Relaxed structures from a DFT study of interstitial Ni in Sb2Te3 (R-3m)

They can include metastable forms and reference structures, such as a clean host or a free molecule. Learned potentials proposed many of the starting structures, and made any amorphous part.

A periodic cell (NiSb20Te30, charge +2), relaxed in r2SCAN+rVV10:
51
Lattice="10.7161 -3.7122 0 -4.2864 2.4748 -10.3073 0 14.8487 0" pbc="T T T"
Te 4.293 2.476 -10.304
Te -2.119 13.565 -10.299
Te 2.139 13.56 -10.301
Te -4.265 17.289 -10.28
Sb 2.227 1.257 -8.479
Sb 0.005 4.921 -8.359
Sb -2.159 8.523 -8.425
Sb 6.365 8.595 -8.428
Sb 6.407 1.191 -8.328
Sb 4.264 4.944 -8.299
Sb 2.091 8.668 -8.322
Sb 4.239 12.368 -8.311
Sb -2.152 16.134 -8.338
Sb -0.146 12.511 -7.976
Te 2.148 3.697 -6.661
Te -0.04 7.401 -6.658
Te 4.269 -0.03 -6.638
Te -2.166 3.732 -6.635
Te 6.412 3.696 -6.648
Te 4.229 7.435 -6.634
Te 6.59 10.996 -6.608
Te -2.328 11.093 -6.544
Te 2.104 11.154 -6.549
Te -0.02 15.167 -6.42
Ni -1.78 13.505 -6.084
Te 0.036 2.404 -3.755
Te 6.504 -1.309 -3.711
Te 4.314 2.414 -3.731
Te 8.569 2.475 -3.722
Te 6.414 6.149 -3.688
Te 2.162 6.181 -3.726
Te -0.01 9.888 -3.697
Te 4.298 9.858 -3.718
Te 2.16 13.528 -3.731
Te 8.6 9.817 -3.626
Sb 2.179 1.191 -2.078
Sb 0.03 4.961 -2.115
Sb 6.414 1.253 -2.033
Sb 8.571 4.958 -1.981
Sb 2.132 8.646 -1.992
Sb 6.354 8.611 -2.008
Sb 4.336 12.358 -2.02
Sb 8.548 -2.483 -1.938
Sb 4.283 4.981 -1.937
Sb 0.077 12.306 -1.927
Te -0.02 7.352 -0.062
Te 4.304 -0.022 -0.044
Te 2.117 3.682 -0.014
Te 6.418 3.714 -0.011
Te 4.263 7.405 -0.041
Te 8.554 7.407 -0.001

A periodic cell (NiSb20Te30, charge +2, atomic moments summing to 1.6 μB), relaxed in r2SCAN+rVV10:
51
Lattice="10.7161 -3.7122 0 -4.2864 2.4748 -10.3073 0 14.8487 0" pbc="T T T"
Te -0.003 2.453 -10.294
Te 2.155 6.202 -10.293
Te 0 9.902 -10.271
Te 2.146 13.621 -10.254
Sb 6.422 8.653 -8.408
Sb 2.151 1.238 -8.301
Sb 6.43 1.17 -8.343
Sb 0.022 4.946 -8.345
Sb 4.307 4.91 -8.333
Sb -2.172 8.613 -8.282
Sb 2.122 8.695 -8.304
Sb -0.008 12.426 -8.344
Sb 4.227 12.36 -8.32
Sb -2.113 16.08 -8.343
Te 4.282 -0.003 -6.618
Te -2.146 3.696 -6.637
Te 2.146 3.74 -6.635
Te 6.414 3.674 -6.638
Te -0.024 7.447 -6.611
Te 4.369 7.477 -6.565
Te 6.411 11.035 -6.604
Te -2.239 11.215 -6.588
Te 2.094 11.16 -6.607
Te -0.01 14.879 -6.617
Ni 6.439 8.656 -5.164
Te 6.447 -1.2 -3.677
Te -0.003 2.447 -3.68
Te 4.29 2.488 -3.675
Te 8.579 2.478 -3.692
Te 2.155 6.157 -3.691
Te 6.451 6.293 -3.704
Te 4.388 9.816 -3.719
Te 8.49 9.839 -3.743
Te 0.049 9.878 -3.705
Te 2.169 13.589 -3.7
Sb 8.555 -2.436 -1.99
Sb 2.12 1.239 -1.97
Sb 6.431 1.303 -1.967
Sb -0.009 4.949 -2.004
Sb 4.255 4.953 -1.972
Sb 8.635 4.963 -1.993
Sb 2.154 8.612 -1.969
Sb 0.024 12.34 -2.004
Sb 4.315 12.415 -2.032
Sb 6.44 8.669 -1.884
Te -0.001 7.414 -0.054
Te 8.573 0 -0.003
Te 2.146 3.733 -0.016
Te 8.576 7.424 -0.001
Te 2.144 11.133 -0.041
Te 10.705 11.122 -0.019

A periodic cell (NiSb20Te30, charge +4), relaxed in r2SCAN+rVV10 with forces of up to 0.12 eV/Å left:
51
Lattice="10.7161 -3.7122 0 -4.2864 2.4748 -10.3073 0 14.8487 0" pbc="T T T"
Te -4.259 2.471 -10.291
Te 4.292 2.489 -10.275
Te -2.157 6.155 -10.293
Te -0.046 9.861 -10.286
Te 2.148 13.574 -10.285
Sb 2.254 1.314 -8.409
Sb -2.158 8.52 -8.362
Sb 6.402 8.647 -8.378
Sb 4.219 12.397 -8.369
Sb -2.116 16.12 -8.406
Sb 6.441 1.178 -8.268
Sb 0.025 4.925 -8.329
Sb 2.125 8.648 -8.318
Sb 0.043 12.352 -8.323
Sb 4.305 4.976 -8.241
Te 4.256 -0.024 -6.622
Te -2.145 3.693 -6.628
Te 2.13 3.691 -6.608
Te 6.418 3.695 -6.594
Te -0.029 7.408 -6.625
Te 4.27 7.454 -6.603
Te -2.156 11.129 -6.575
Te 2.124 11.134 -6.607
Te 6.464 11.127 -6.585
Te -0.121 14.784 -6.549
Ni -2.18 13.542 -5.971
Te 6.47 -1.263 -3.718
Te 0 2.433 -3.682
Te 4.298 2.444 -3.699
Te 8.585 2.46 -3.714
Te 2.164 6.155 -3.739
Te 6.451 6.151 -3.708
Te 0.013 9.874 -3.703
Te 4.301 9.876 -3.726
Te 2.173 13.572 -3.698
Te 8.545 9.857 -3.55
Sb 0.028 4.985 -2.08
Sb 8.578 -2.391 -1.957
Sb 2.163 1.21 -1.99
Sb 6.444 1.266 -2.016
Sb 4.304 4.899 -1.982
Sb 8.584 4.953 -1.968
Sb 2.132 8.637 -2.042
Sb 6.317 8.565 -1.976
Sb 4.317 12.38 -2.03
Sb 0.097 12.309 -1.913
Te 4.308 -0.027 -0.013
Te 6.423 3.698 -0.012
Te 10.686 3.676 -0.011
Te 8.558 7.41 -0.006
Te 2.152 11.096 -0.009

A periodic cell (NiSb20Te30, charge +4, atomic moments summing to 1.5 μB), relaxed in r2SCAN+rVV10:
51
Lattice="10.7161 -3.7122 0 -4.2864 2.4748 -10.3073 0 14.8487 0" pbc="T T T"
Te 6.433 -1.237 -10.294
Te 4.287 2.505 -10.278
Te -0.031 9.882 -10.281
Te -2.11 13.585 -10.306
Te 2.152 13.564 -10.239
Sb 2.231 1.321 -8.416
Sb -2.161 8.495 -8.386
Sb 6.389 8.604 -8.395
Sb 4.159 12.41 -8.414
Sb -2.164 16.132 -8.411
Sb 6.417 1.196 -8.278
Sb -0.002 4.92 -8.326
Sb 2.109 8.64 -8.302
Sb 4.289 4.969 -8.246
Sb -0.02 12.368 -8.233
Te 4.238 0.006 -6.635
Te -2.167 3.709 -6.622
Te 2.121 3.722 -6.603
Te 6.41 3.711 -6.592
Te -0.033 7.405 -6.622
Te 4.269 7.453 -6.604
Te 6.56 11.028 -6.609
Te -2.221 11.062 -6.578
Te 2.132 11.125 -6.601
Te -0.068 14.889 -6.556
Ni -2.059 13.494 -5.955
Te 6.473 -1.241 -3.72
Te 0.012 2.432 -3.704
Te 4.296 2.464 -3.705
Te 8.58 2.452 -3.726
Te 6.447 6.139 -3.701
Te 2.179 6.158 -3.736
Te 0.021 9.861 -3.695
Te 4.314 9.86 -3.715
Te 2.171 13.565 -3.709
Te 8.581 9.88 -3.514
Sb 0.042 4.983 -2.082
Sb 4.299 12.378 -2.075
Sb 8.579 -2.361 -1.958
Sb 2.163 1.221 -2.018
Sb 6.431 1.273 -2.009
Sb 4.305 4.93 -1.966
Sb 8.595 4.927 -1.983
Sb 2.151 8.636 -2.011
Sb 6.344 8.561 -1.968
Sb 0.094 12.291 -1.909
Te 4.294 -0.011 -0.018
Te 2.123 3.677 -0.006
Te 6.422 3.699 0
Te 10.705 3.651 -0.025
Te 8.573 7.39 -0.006

A periodic cell (NiSb20Te30), relaxed in r2SCAN+rVV10 with forces of up to 0.10 eV/Å left:
51
Lattice="10.7161 -3.7122 0 -4.2864 2.4748 -10.3073 0 14.8487 0" pbc="T T T"
Te 4.267 2.47 -10.284
Te -2.151 6.213 -10.289
Te 2.139 6.196 -10.299
Sb 6.386 8.61 -8.392
Sb 0.09 12.293 -8.38
Sb 2.129 1.213 -8.341
Sb 6.423 1.262 -8.291
Sb 4.247 4.947 -8.288
Sb -0.012 4.957 -8.323
Sb 2.152 8.647 -8.269
Sb -2.155 8.685 -8.329
Sb 4.333 12.344 -8.325
Sb -2.126 16.157 -8.335
Ni -2.127 13.549 -7.838
Te 4.263 -0.003 -6.631
Te 2.088 3.699 -6.622
Te -2.173 3.824 -6.563
Te 6.39 3.767 -6.608
Te 4.214 7.414 -6.565
Te -0.041 7.462 -6.628
Te 2.187 11.133 -6.567
Te 6.488 11.1 -6.598
Te -2.166 11.223 -6.573
Te -0.091 14.828 -6.602
Te 6.491 -1.222 -3.687
Te 0.048 2.451 -3.674
Te 4.325 2.451 -3.681
Te 8.598 2.462 -3.693
Te 2.148 6.145 -3.675
Te 6.437 6.167 -3.686
Te 0.016 9.897 -3.662
Te 4.287 9.89 -3.689
Te 8.578 9.881 -3.676
Te 2.182 13.609 -3.662
Sb 8.581 -2.475 -1.971
Sb 2.156 1.247 -1.979
Sb -0.007 4.947 -1.97
Sb 4.276 4.934 -1.968
Sb 8.562 4.947 -1.997
Sb 2.131 8.638 -1.971
Sb 6.421 8.656 -1.983
Sb -0.031 12.394 -1.959
Sb 4.343 12.394 -2.015
Sb 6.43 1.258 -1.946
Te 2.171 11.173 -0.083
Te 0.002 0.029 0.001
Te 4.314 0.012 -0.006
Te 10.696 3.677 -0.009
Te 4.282 7.402 -0.017
Te 8.551 7.44 -0.02
Te 6.472 11.141 -0.002

A periodic cell (NiSb20Te30, charge +3, atomic moments summing to 0.8 μB), relaxed in r2SCAN+rVV10 with forces of up to 0.14 eV/Å left:
51
Lattice="10.7161 -3.7122 0 -4.2864 2.4748 -10.3073 0 14.8487 0" pbc="T T T"
Te 4.292 2.489 -10.298
Te -2.101 13.573 -10.303
Te 2.153 13.55 -10.272
Te -4.278 17.317 -10.306
Sb 2.229 1.293 -8.487
Sb 0.008 4.926 -8.361
Sb -2.157 8.493 -8.434
Sb 6.369 8.582 -8.421
Sb -2.172 16.163 -8.401
Sb 6.401 1.199 -8.301
Sb 4.266 4.955 -8.274
Sb 2.085 8.666 -8.317
Sb 4.197 12.397 -8.345
Sb -0.151 12.499 -8.003
Te -0.038 7.404 -6.65
Te 4.252 -0.011 -6.64
Te -2.155 3.726 -6.639
Te 2.136 3.702 -6.647
Te 6.406 3.7 -6.628
Te 4.231 7.448 -6.628
Te 6.631 10.963 -6.617
Te 2.113 11.153 -6.556
Te -2.343 11.047 -6.518
Te -0.053 15.096 -6.473
Ni -1.84 13.444 -6.035
Te 6.492 -1.27 -3.724
Te 0.026 2.399 -3.748
Te 4.318 2.455 -3.726
Te 8.577 2.46 -3.741
Te 6.417 6.144 -3.689
Te 2.183 6.179 -3.731
Te -0.001 9.877 -3.693
Te 4.323 9.859 -3.713
Te 2.173 13.538 -3.73
Te 8.606 9.832 -3.578
Sb 2.171 1.195 -2.098
Sb 0.034 4.973 -2.133
Sb 6.426 1.268 -2.036
Sb 8.584 4.94 -1.987
Sb 2.145 8.642 -1.992
Sb 6.363 8.587 -1.994
Sb 4.324 12.356 -2.045
Sb 8.54 -2.436 -1.943
Sb 4.285 4.974 -1.93
Sb 0.079 12.289 -1.909
Te -0.013 7.345 -0.069
Te 4.304 -0.013 -0.033
Te 2.119 3.684 -0.009
Te 6.42 3.716 -0.006
Te 4.257 7.416 -0.013
Te 8.579 7.385 -0.01

A periodic cell (NiSb20Te30, charge +3, atomic moments summing to 2.2 μB), relaxed in r2SCAN+rVV10 with forces of up to 0.20 eV/Å left:
51
Lattice="10.7161 -3.7122 0 -4.2864 2.4748 -10.3073 0 14.8487 0" pbc="T T T"
Te 4.295 2.494 -10.302
Te -0.024 9.896 -10.284
Te -4.279 17.311 -10.304
Te 2.153 13.558 -10.249
Sb 2.248 1.334 -8.489
Sb -2.153 8.483 -8.464
Sb 6.38 8.615 -8.428
Sb 4.155 12.424 -8.432
Sb -2.18 16.146 -8.436
Sb 6.406 1.188 -8.284
Sb 0.024 4.929 -8.346
Sb 4.287 4.976 -8.258
Sb 2.093 8.651 -8.315
Sb -0.088 12.421 -8.068
Te 4.233 0.004 -6.654
Te -2.162 3.719 -6.65
Te 2.135 3.708 -6.634
Te 6.42 3.697 -6.631
Te -0.032 7.402 -6.65
Te 4.275 7.454 -6.632
Te -2.257 10.997 -6.566
Te 6.597 11 -6.634
Te 2.147 11.136 -6.591
Te -0.042 14.977 -6.517
Ni -1.957 13.435 -5.994
Te 6.466 -1.248 -3.715
Te 0.005 2.437 -3.708
Te 4.293 2.476 -3.702
Te 8.582 2.456 -3.74
Te 6.441 6.142 -3.693
Te 2.183 6.156 -3.721
Te 0.024 9.856 -3.678
Te 4.313 9.863 -3.705
Te 2.176 13.553 -3.718
Te 8.587 9.859 -3.519
Sb 2.151 1.209 -2.075
Sb 0.029 4.992 -2.106
Sb 4.278 12.382 -2.061
Sb 8.539 -2.392 -1.952
Sb 6.411 1.278 -2.025
Sb 8.584 4.93 -1.995
Sb 2.131 8.637 -1.997
Sb 6.333 8.57 -1.993
Sb 4.295 4.959 -1.911
Sb 0.091 12.284 -1.878
Te 4.306 -0.002 -0.036
Te 2.124 3.664 -0.018
Te 6.426 3.707 -0.009
Te -0.012 7.36 -0.045
Te 8.587 7.379 -0.007
Te 2.195 11.107 -0.014

A periodic cell (NiSb20Te30, charge +2, atomic moments summing to 1.5 μB), relaxed in r2SCAN+rVV10 with forces of up to 0.16 eV/Å left:
51
Lattice="10.7161 -3.7122 0 -4.2864 2.4748 -10.3073 0 14.8487 0" pbc="T T T"
Te -2.101 13.581 -10.305
Te 2.151 13.551 -10.277
Sb 2.232 1.289 -8.499
Sb 0.011 4.925 -8.36
Sb -2.153 8.503 -8.444
Sb 6.382 8.585 -8.405
Sb 4.213 12.389 -8.366
Sb -2.164 16.158 -8.403
Sb 6.411 1.202 -8.324
Sb 4.278 4.957 -8.297
Sb 2.092 8.672 -8.33
Sb -0.151 12.491 -8.016
Te 4.246 -0.007 -6.661
Te 2.135 3.701 -6.664
Te -0.037 7.407 -6.657
Te -2.163 3.73 -6.645
Te 6.411 3.7 -6.644
Te 4.227 7.442 -6.639
Te 6.617 10.982 -6.631
Te 2.117 11.152 -6.573
Te -2.352 11.02 -6.521
Te -0.042 15.085 -6.484
Ni -1.826 13.42 -6.058
Te 6.479 -1.269 -3.714
Te 0.024 2.427 -3.727
Te 4.314 2.462 -3.712
Te 8.583 2.454 -3.728
Te 6.417 6.147 -3.674
Te 2.182 6.172 -3.721
Te 0.01 9.867 -3.686
Te 4.329 9.861 -3.688
Te 2.171 13.544 -3.718
Te 8.6 9.838 -3.578
Sb 2.16 1.2 -2.089
Sb 0.034 4.963 -2.1
Sb 6.419 1.263 -2.032
Sb 8.58 4.931 -1.983
Sb 2.138 8.638 -1.981
Sb 6.369 8.597 -1.971
Sb 4.307 12.355 -2.019
Sb 8.53 -2.439 -1.949
Sb 4.285 4.981 -1.923
Sb 0.069 12.29 -1.909
Te -0.012 7.36 -0.055
Te 4.3 -0.006 -0.033
Te 8.58 0.013 -0.002
Te 2.118 3.682 -0.013
Te 6.421 3.709 -0.005
Te 4.26 7.42 -0.009
Te 8.583 7.385 -0.001
Te 0 14.84 -0.002

A periodic cell (NiSb20Te30, charge +2, atomic moments summing to 1.5 μB), relaxed in r2SCAN+rVV10 with forces of up to 0.26 eV/Å left:
51
Lattice="10.7161 -3.7122 0 -4.2864 2.4748 -10.3073 0 14.8487 0" pbc="T T T"
Te 4.283 2.498 -10.298
Te 2.135 6.174 -10.302
Te 0.018 9.892 -10.294
Sb 2.166 1.231 -8.368
Sb 6.417 1.216 -8.359
Sb -0.055 4.891 -8.385
Sb -2.206 8.702 -8.368
Sb 4.271 4.907 -8.261
Sb 6.435 8.632 -8.348
Sb 2.199 8.697 -8.309
Sb -0.011 12.378 -8.334
Sb 4.265 12.384 -8.328
Sb -2.183 16.018 -8.267
Te -2.173 3.691 -6.654
Te -0.004 7.399 -6.674
Te 4.275 0 -6.644
Te 2.115 3.699 -6.627
Te 6.403 3.712 -6.634
Te 4.29 7.448 -6.609
Te 6.393 11.134 -6.618
Te -2.169 11.15 -6.622
Te 2.119 11.159 -6.618
Te -0.019 14.847 -6.634
Ni 0.063 7.192 -4.151
Te 8.49 2.517 -3.774
Te 2.302 6.136 -3.824
Te 6.417 -1.233 -3.68
Te -0.004 2.477 -3.735
Te 6.445 6.178 -3.671
Te 0.008 9.773 -3.722
Te 4.303 9.866 -3.714
Te 8.588 9.906 -3.677
Te 2.124 13.6 -3.7
Te 4.296 2.462 -3.648
Sb -0.027 5.055 -2.194
Sb 8.546 -2.431 -1.969
Sb 2.096 1.286 -2.02
Sb 8.521 4.99 -1.961
Sb 2.163 8.647 -1.968
Sb 6.431 8.679 -1.99
Sb 4.248 12.337 -2.044
Sb -0.017 12.447 -1.973
Sb 6.287 1.151 -1.863
Sb 4.374 4.898 -1.842
Te 4.244 -0.035 -0.033
Te 2.118 3.703 -0.012
Te 0.007 7.414 -0.005
Te 8.573 7.42 -0.019
Te 2.145 11.112 -0.032
Te 6.416 11.143 -0.017
Te -0.007 14.841 -0.028

A periodic cell (NiSb20Te30, charge +1, atomic moments summing to 0.9 μB), relaxed in r2SCAN+rVV10 with forces of up to 0.17 eV/Å left:
51
Lattice="10.7161 -3.7122 0 -4.2864 2.4748 -10.3073 0 14.8487 0" pbc="T T T"
Te 6.424 -1.184 -10.298
Te -0.009 2.519 -10.281
Te -2.152 6.217 -10.256
Te 2.132 6.22 -10.287
Te -0.016 9.937 -10.256
Te -2.171 13.628 -10.298
Te 2.118 13.643 -10.303
Sb 6.439 8.699 -8.362
Sb 4.286 12.356 -8.364
Sb -2.134 16.103 -8.351
Sb 2.162 1.227 -8.338
Sb 6.391 1.226 -8.293
Sb -0.034 5.025 -8.29
Sb 4.273 4.987 -8.274
Sb -2.166 8.743 -8.336
Sb 2.065 8.7 -8.321
Sb -0.022 12.402 -8.299
Te 6.399 11.156 -6.651
Te 4.267 0.001 -6.642
Te -2.181 3.761 -6.621
Te 4.235 7.44 -6.558
Te -0.067 7.487 -6.606
Te -2.19 11.198 -6.613
Te 2.108 11.185 -6.626
Te -0.023 14.895 -6.637
Te 2.196 3.798 -6.537
Te 6.341 3.811 -6.541
Ni 4.27 5.056 -5.272
Te 6.305 6.134 -3.759
Te 6.429 -1.203 -3.653
Te -0.004 2.485 -3.663
Te 8.605 2.472 -3.669
Te 4.308 2.582 -3.68
Te 2.24 6.146 -3.697
Te 0.003 9.901 -3.67
Te 8.557 9.93 -3.656
Te 4.278 9.969 -3.662
Te 2.133 13.661 -3.655
Sb 2.119 1.284 -1.963
Sb 6.452 1.28 -1.958
Sb 8.575 4.933 -1.99
Sb 2.133 8.725 -1.996
Sb 6.387 8.722 -2.016
Sb -0.052 12.415 -1.953
Sb 4.261 12.459 -1.952
Sb 8.551 -2.415 -1.941
Sb 0.008 4.947 -1.949
Sb 4.288 4.973 -1.852
Te 8.555 0.043 -0.011
Te 10.69 3.746 -0.037
Te 8.542 7.447 -0.008

A periodic cell (NiSb20Te30), relaxed in r2SCAN+rVV10:
51
Lattice="10.7161 -3.7122 0 -4.2864 2.4748 -10.3073 0 14.8487 0" pbc="T T T"
Ni 4.406 7.486 -9.058
Sb 6.433 1.239 -8.408
Sb -2.143 16.088 -8.374
Sb 2.114 1.216 -8.333
Sb 0.011 4.94 -8.344
Sb 4.276 4.924 -8.293
Sb -2.15 8.649 -8.274
Sb 2.136 8.676 -8.259
Sb -0.006 12.354 -8.335
Sb 4.276 12.377 -8.31
Sb 6.493 8.734 -8.228
Te 4.256 0.011 -6.672
Te -2.151 3.723 -6.695
Te -0.053 14.854 -6.65
Te 2.063 3.689 -6.609
Te 6.43 3.683 -6.614
Te -0.059 7.392 -6.591
Te -2.131 11.121 -6.556
Te 2.114 11.215 -6.579
Te 6.4 11.272 -6.552
Te 4.228 7.434 -6.504
Te 0.052 9.87 -3.775
Te 6.441 -1.249 -3.711
Te 8.619 2.438 -3.737
Te 0.013 2.456 -3.675
Te 4.299 2.465 -3.69
Te 2.169 6.162 -3.665
Te 6.445 6.169 -3.736
Te 8.575 9.85 -3.709
Te 4.316 9.864 -3.679
Te 2.162 13.606 -3.683
Sb 8.612 4.954 -2.084
Sb 8.558 -2.474 -2.001
Sb 2.13 1.241 -1.961
Sb 6.443 1.239 -2.039
Sb -0.025 4.936 -1.978
Sb 4.307 4.971 -2.015
Sb 6.414 8.644 -1.978
Sb 2.162 8.67 -1.977
Sb -0.002 12.356 -2.048
Sb 4.267 12.376 -1.963
Te 4.286 0.006 -0.021
Te 8.557 -0.033 -0.035
Te 2.144 3.728 -0.002
Te 6.516 3.746 -0.011
Te 10.693 3.742 -0.014
Te 4.26 7.425 -0.03
Te 8.584 7.369 -0.03
Te 2.144 11.132 -0.034
Te 6.418 11.115 -0.011
Te 10.698 11.113 -0.039

A periodic cell (NiSb20Te30), relaxed in r2SCAN+rVV10:
51
Lattice="10.7161 -3.7122 0 -4.2864 2.4748 -10.3073 0 14.8487 0" pbc="T T T"
Te 4.276 9.86 -10.281
Te -2.153 13.599 -10.291
Te 2.14 13.591 -10.298
Sb 6.204 1.093 -8.504
Sb 2.149 8.609 -8.354
Sb 2.105 1.214 -8.286
Sb -0.022 4.858 -8.316
Sb 4.316 4.894 -8.303
Sb -2.176 8.648 -8.305
Sb 6.432 8.645 -8.28
Sb 4.229 12.315 -8.283
Sb -0.025 12.356 -8.33
Sb -2.16 16.089 -8.317
Ni -2.44 6.028 -7.883
Te 4.214 -0.042 -6.569
Te -2.165 3.741 -6.57
Te 2.188 3.685 -6.585
Te 6.431 3.673 -6.563
Te -0.093 7.368 -6.628
Te 4.27 7.39 -6.613
Te 2.091 11.078 -6.618
Te -2.158 11.201 -6.566
Te 6.397 11.15 -6.603
Te -0.042 14.861 -6.614
Te 6.439 -1.287 -3.704
Te 0.027 2.442 -3.666
Te 4.29 2.435 -3.686
Te 8.575 2.439 -3.682
Te 2.174 6.167 -3.665
Te 6.47 6.17 -3.677
Te 0.031 9.836 -3.695
Te 4.312 9.856 -3.668
Te 8.587 9.858 -3.698
Te 2.152 13.532 -3.696
Sb 8.549 -2.517 -2.018
Sb 2.113 1.182 -1.972
Sb 6.392 1.217 -2.028
Sb -0.017 4.952 -1.963
Sb 4.341 4.952 -1.985
Sb 2.138 8.648 -1.964
Sb -0.014 12.313 -2.019
Sb 4.266 12.33 -1.959
Sb 8.55 4.906 -1.943
Sb 6.409 8.642 -1.922
Te 2.167 3.698 -0.086
Te 4.284 -0.042 0.001
Te 8.54 -0.009 -0.017
Te 6.45 3.684 -0.017
Te 10.713 3.706 -0.002
Te 4.304 7.399 -0.002
Te 10.688 11.043 -0.027

A periodic cell (NiSb20Te30), relaxed in r2SCAN+rVV10:
51
Lattice="10.7161 -3.7122 0 -4.2864 2.4748 -10.3073 0 14.8487 0" pbc="T T T"
Te 6.424 -1.185 -10.29
Te -0.008 2.522 -10.283
Te 4.279 2.52 -10.303
Te -2.146 6.216 -10.258
Te 2.129 6.223 -10.291
Te -0.021 9.937 -10.271
Te -2.172 13.626 -10.303
Sb 6.417 8.702 -8.362
Sb 4.286 12.363 -8.359
Sb 2.164 1.234 -8.338
Sb 6.392 1.246 -8.297
Sb -0.019 5.021 -8.275
Sb -2.169 8.737 -8.334
Sb 2.119 8.686 -8.305
Sb -0.015 12.402 -8.305
Sb -2.135 16.104 -8.346
Sb 4.275 5.001 -8.243
Te 4.269 0.009 -6.631
Te -2.189 3.749 -6.614
Te -0.059 7.487 -6.6
Te -2.183 11.202 -6.618
Te 2.125 11.167 -6.618
Te 6.394 11.158 -6.644
Te -0.017 14.889 -6.629
Te 2.207 3.789 -6.515
Te 6.332 3.82 -6.513
Te 4.248 7.453 -6.535
Ni 4.268 5.051 -5.283
Te 6.292 6.14 -3.783
Te 6.413 -1.192 -3.658
Te 0.001 2.486 -3.653
Te 8.593 2.476 -3.673
Te 4.291 2.578 -3.698
Te 2.255 6.128 -3.742
Te 0.006 9.915 -3.677
Te 8.554 9.934 -3.662
Te 4.28 9.963 -3.676
Te 2.142 13.661 -3.663
Sb 2.134 1.27 -1.953
Sb 6.401 1.288 -1.971
Sb 8.548 4.939 -2.007
Sb 0.004 4.957 -1.953
Sb 2.133 8.702 -1.997
Sb 6.387 8.715 -2.011
Sb -0.046 12.416 -1.953
Sb 4.255 12.447 -1.95
Sb 8.548 -2.411 -1.938
Sb 4.281 4.975 -1.879
Te 10.686 3.748 -0.037
Te 8.545 7.442 -0.007
Te 6.408 11.168 0.001

A periodic cell (NiSb20Te30, charge +3, atomic moments summing to 2.2 μB), relaxed in r2SCAN+rVV10:
51
Lattice="10.7161 -3.7122 0 -4.2864 2.4748 -10.3073 0 14.8487 0" pbc="T T T"
Te 6.414 -1.185 -10.304
Te 0.001 2.523 -10.277
Te 2.125 6.223 -10.298
Te -2.158 13.628 -10.285
Te 2.127 13.648 -10.296
Te -2.15 6.207 -10.247
Te -0.021 9.952 -10.227
Sb 4.276 4.99 -8.432
Sb 6.456 8.7 -8.353
Sb 2.144 1.211 -8.323
Sb -0.058 5.026 -8.297
Sb 2.069 8.701 -8.312
Sb -2.142 8.778 -8.324
Sb 4.281 12.34 -8.322
Sb -0.009 12.423 -8.263
Sb -2.152 16.125 -8.328
Sb 6.364 1.193 -8.246
Te 4.247 -0.02 -6.611
Te -2.182 3.767 -6.595
Te 2.206 3.794 -6.578
Te 6.302 3.824 -6.579
Te 4.261 7.362 -6.611
Te -0.085 7.51 -6.599
Te -2.176 11.199 -6.599
Te 2.127 11.169 -6.607
Te 6.423 11.15 -6.626
Te -0.009 14.925 -6.612
Ni 4.267 4.982 -5.165
Te 6.414 -1.203 -3.676
Te -0.004 2.479 -3.688
Te 8.619 2.466 -3.682
Te 4.281 2.628 -3.672
Te 2.24 6.15 -3.703
Te 6.329 6.167 -3.7
Te -0.005 9.911 -3.687
Te 8.556 9.898 -3.677
Te 4.295 9.993 -3.677
Te 2.122 13.664 -3.658
Sb 2.169 8.77 -2.059
Sb 8.546 -2.446 -2.007
Sb 2.085 1.276 -1.956
Sb 6.469 1.274 -1.981
Sb -0.034 4.904 -1.962
Sb 8.587 4.942 -1.956
Sb 6.395 8.753 -1.992
Sb -0.028 12.396 -1.97
Sb 4.268 12.483 -1.954
Sb 4.267 4.986 -1.815
Te 8.558 0.024 -0.061
Te 10.69 3.763 -0.043
Te 8.538 7.45 -0.009

A periodic cell (NiSb20Te30, charge +2, atomic moments summing to 1.5 μB), relaxed in r2SCAN+rVV10 with forces of up to 0.12 eV/Å left:
51
Lattice="10.7161 -3.7122 0 -4.2864 2.4748 -10.3073 0 14.8487 0" pbc="T T T"
Te 4.298 2.487 -10.304
Te -0.023 9.895 -10.305
Te 2.144 13.55 -10.26
Sb 2.23 1.3 -8.483
Sb 0.01 4.924 -8.357
Sb -2.148 8.511 -8.44
Sb 6.383 8.601 -8.409
Sb 4.181 12.409 -8.402
Sb -2.169 16.147 -8.414
Sb 6.412 1.202 -8.307
Sb 4.283 4.961 -8.286
Sb 2.093 8.67 -8.329
Sb -0.134 12.469 -8.047
Te 4.242 -0.005 -6.659
Te 2.134 3.702 -6.655
Te -0.033 7.404 -6.656
Te -2.16 3.718 -6.644
Te 6.414 3.7 -6.637
Te 4.236 7.443 -6.633
Te 6.612 10.991 -6.631
Te 2.116 11.147 -6.579
Te -2.333 11.018 -6.526
Te -0.037 15.044 -6.5
Ni -1.893 13.44 -6.055
Te 6.483 -1.261 -3.716
Te 0.018 2.421 -3.72
Te 4.317 2.466 -3.703
Te 8.585 2.451 -3.726
Te 6.423 6.147 -3.677
Te 2.187 6.164 -3.716
Te 0.016 9.862 -3.688
Te 4.327 9.856 -3.7
Te 2.173 13.544 -3.716
Te 8.604 9.841 -3.572
Sb 2.161 1.213 -2.074
Sb 0.032 4.968 -2.091
Sb 8.534 -2.42 -1.952
Sb 6.421 1.269 -2.017
Sb 8.584 4.931 -1.992
Sb 2.137 8.633 -1.988
Sb 6.37 8.599 -1.986
Sb 4.294 12.367 -2.046
Sb 4.288 4.973 -1.917
Sb 0.066 12.288 -1.901
Te -0.008 7.356 -0.052
Te 4.304 -0.01 -0.034
Te 2.124 3.677 -0.013
Te 6.427 3.708 -0.004
Te 8.581 7.381 -0.005
Te 2.188 11.105 -0.004
Te 0.005 14.839 -0.002
